Simulation summary

At the SevenNet-0 (machine-learned potential) level, Ti2V2WMo (C2/m) shows a compression modulus of 167 GPa.

At the PBEsol level, Mg3ZnSe4 (P-43m) shows a compression modulus of 51 GPa.

At the PBE level, CdHgBe2S4 (P3m1) shows a compression modulus of 63 GPa.

According to LDA, diamond cubic Si (Fd-3m) has a compression modulus of 93 GPa. Measurements on it find a bulk modulus of 99 GPa (experimental reference value).

According to PET-OMAD-S (machine-learned potential), Cd6ZnSeTe6 (Cm) has a compression modulus of 42 GPa.

At the PBEsol level, face-centered cubic Co shows a compression modulus of 237 GPa. Measurements on it find a bulk modulus of 182 GPa (300 K).

According to GFN1-xTB (tight binding), Al2PAs (R3m) has a compression modulus of 68 GPa.

According to LDA, YPdSn (F-43m) has a compression modulus of 100 GPa.

At the optB88-vdW level, TiN (Fm-3m) (in the unit cell of HfN) shows a compression modulus of 115 GPa. Experiment gives unstrained TiN (cubic, Fm-3m) a bulk modulus of 325 GPa.

At the MACE-MPA-0 (machine-learned potential) level, La2ScNbO7 (Ama2) shows a compression modulus of 112 GPa.

At the SevenNet-l3i5 (machine-learned potential) level, SrCd2F6 (P-3m1) shows a compression modulus of 85 GPa.

According to PBEsol, In5GaP5Sb (P3m1) (in the unit cell of In5GaAs5Sb) has a compression modulus of 40 GPa.

According to GFN1-xTB (tight binding), C5Si7 (Cm) has a compression modulus of 119 GPa.

According to LDA, 6R-CaGe2 (R-3m) has a compression modulus of 58 GPa.

At the MACE-MPA-0 (machine-learned potential) level, Fe3Co2Pd7 (P-4m2) shows a compression modulus of 176 GPa.

According to MACE-MPA-0 (machine-learned potential), MnFeNi2 (C2/m) (remark: not the ground state) has a compression modulus of 144 GPa.